With PBEsol, we obtain for Ag2CuSn (Pm) an electronic density of states near the Fermi level (within about 0.2 eV) of 0.272 states/eV per atom.
Calculations on MoRu (P-6m2) (biaxially strained by -0.8% in the (0001) plane) with PBEsol yield an electronic density of states near the Fermi level (within about 0.2 eV) of 0.852 states/eV per atom, an average Fermi velocity of 5.339 10⁵ m/s, a ΔE vs. the undeformed cell of 3.692 meV per atom and an average in-plane normal stress (+ tensile, − compressive) of -5.298 GPa.
Calculations on a 2D sheet of indium(III) telluride (+2% equibiaxial in-plane strain) with PBE (remark: doubtful) yield an electronic density of states near the Fermi level (within about 0.2 eV) of 0.394 states/eV per atom.
Calculations on TiHfCN (Cm) with r²SCAN yield an electronic density of states near the Fermi level (within about 0.2 eV) of 0.298 states/eV per atom.
Calculations on CuAu-type MgIn (biaxially strained by -1% in the (110) plane) with PW91 yield an electronic density of states near the Fermi level (within about 0.2 eV) of 0.410 states/eV per atom and an average Fermi velocity of 12.61 10⁵ m/s.
With WC, we obtain for PdNiSi2 (Pmc21) an electronic density of states near the Fermi level (within about 0.2 eV) of 0.275 states/eV per atom.
As measured, Ir (Fm-3m) has a shear modulus of 209 GPa (fcc), a Young's modulus of 538 GPa (fcc), a C11 of 600 GPa (fcc, 298 K, adiabatic) and a C12 of 242 GPa (fcc, 298 K). Calculations on fcc Ir (Fm-3m) with PBEsol yield an electronic density of states near the Fermi level (within about 0.2 eV) of 0.919 states/eV per atom, an average Fermi velocity of 7.843 10⁵ m/s, a VRH shear modulus G of 243.8 GPa, a VRH Young's modulus of 605.2 GPa, an elastic modulus C11 of 648.7 GPa and an elastic modulus C12 of 259.8 GPa.
Calculations on L12 NbRu3 (Pm-3m) with PBE yield an electronic density of states near the Fermi level (within about 0.2 eV) of 1.145 states/eV per atom, an average Fermi velocity of 4.772 10⁵ m/s, a VRH shear modulus G of 130.6 GPa, a VRH Young's modulus of 338.3 GPa, an elastic modulus C11 of 388.7 GPa and an elastic modulus C12 of 218.4 GPa.
Calculations on ZrMoN2 (P-6m2) (pressurized to 10 GPa) with WC yield an electronic density of states near the Fermi level (within about 0.2 eV) of 0.523 states/eV per atom and an average Fermi velocity of 2.794 10⁵ m/s.
With PBE, we obtain for Zr2Ta3C5 (R-3m) (biaxially strained by -3.6% in the (0001) plane) an electronic density of states near the Fermi level (within about 0.2 eV) of 0.263 states/eV per atom.
Experiment gives unstrained Fe0.5Cu0.5 (alloy, Fm-3m) an ordered moment of 2.35 μB (for Fe, low-temperature saturation magnetization). With PBE, we obtain for CuFe (P-6m2) (-2% biaxial strain in the (10-10) plane) an electronic density of states near the Fermi level (within about 0.2 eV) of 0.744 states/eV per atom, an average Fermi velocity of 3.818 10⁵ m/s, a spin polarization ratio near the Fermi energy of -42.05 %, a largest local magnetic moment (spin contribution) of 2.427 Bohr magnetons, a ΔE vs. the undeformed cell of 4.719 meV per atom and an average in-plane normal stress (+ tensile, − compressive) of -3.807 GPa.
With PBE+D3(BJ), we obtain for ZrTe2 (P-3m1) (on the lattice of TiTe2) an electronic density of states near the Fermi level (within about 0.2 eV) of 0.410 states/eV per atom, an average Fermi velocity of 5.770 10⁵ m/s, an orientationally averaged unscreened plasma frequency of 4.075 eV, an in-plane Drude plasma frequency of 4.643 eV, a ħω_p,c of 2.587 eV and an orientationally averaged ρλ figure of merit of 19.63 10⁻¹⁶ Ω m².
With LDA, we obtain for T-lanthanum cuprate (I4/mmm) (+2% [001] uniaxial strain) an electronic density of states near the Fermi level (within about 0.2 eV) of 0.150 states/eV per atom.
Measurements on CoNi (alloy, Fm-3m) find an ordered moment of 1.8 μB (for Co, neutron diffuse scattering). Calculations on CoNi (P4/mmm) with LDA yield an electronic density of states near the Fermi level (within about 0.2 eV) of 1.215 states/eV per atom, a spin polarization ratio near the Fermi energy of -69.89 % and a largest local magnetic moment (spin contribution) of 1.592 Bohr magnetons.
When Nd2CuO4 (I4/mmm) is measured, the ordered moment is 1.3 μB (for Nd, 0.4 K, neutron diffraction). Calculations on Nd2CuO4 (I4/mmm) with LDA (VWN) yield an electronic density of states near the Fermi level (within about 0.2 eV) of 2.968 states/eV per atom, a spin polarization ratio near the Fermi energy of 97.53 % and a largest local magnetic moment (spin contribution) of 2.840 Bohr magnetons.
With PBEsol, we obtain for SnGe (F-43m) (at 1 GPa) an electronic density of states near the Fermi level (within about 0.2 eV) of 0.037 states/eV per atom.
With PBEsol, we obtain for WRhCd2 (Fm-3m) an electronic density of states near the Fermi level (within about 0.2 eV) of 1.914 states/eV per atom and an average Fermi velocity of 1.578 10⁵ m/s.
With PBE, we obtain for In2Au3Sn2 (C2/m) an electronic density of states near the Fermi level (within about 0.2 eV) of 0.456 states/eV per atom.
In experiments on PtFe3 (ordered fcc, Pm-3m), the ordered moment is 2.7 μB (for Fe). With PBEsol, we obtain for PtFe3 (P4/mmm) an electronic density of states near the Fermi level (within about 0.2 eV) of 0.902 states/eV per atom, a spin polarization ratio near the Fermi energy of -58.40 % and a largest local magnetic moment (spin contribution) of 2.792 Bohr magnetons.
With PBE+rVV10L, we obtain for PbSiCSn (R3m) an electronic density of states near the Fermi level (within about 0.2 eV) of 0.357 states/eV per atom and an average Fermi velocity of 8.196 10⁵ m/s.
Calculations on MoSi3C4 (P3m1) (+4.5% [11-20]/[1-100] shear strain) with PBEsol yield an electronic density of states near the Fermi level (within about 0.2 eV) of 0.282 states/eV per atom, a ΔE vs. the undeformed cell of 8.045 meV per atom and a shearing stress of 5.717 GPa.
With LDA, we obtain for FePtNi2 (Pmmm) (biaxially strained by +1.2% in the (001) plane) an electronic density of states near the Fermi level (within about 0.2 eV) of 1.239 states/eV per atom, an average Fermi velocity of 2.446 10⁵ m/s, a spin polarization ratio near the Fermi energy of -45.33 %, a largest local magnetic moment (spin contribution) of 2.670 Bohr magnetons, a ΔE vs. the undeformed cell of 3.924 meV per atom and an average in-plane normal stress (+ tensile, − compressive) of 4.452 GPa.
With PBEsol, we obtain for AlGaP2 (P4/mmm) an electronic density of states near the Fermi level (within about 0.2 eV) of 0.486 states/eV per atom and an average Fermi velocity of 6.012 10⁵ m/s.
With LDA, we obtain for TiReGe (P-62m) (under uniaxial strain of +2% in the [11-20] direction, other dimensions fixed) an electronic density of states near the Fermi level (within about 0.2 eV) of 0.245 states/eV per atom.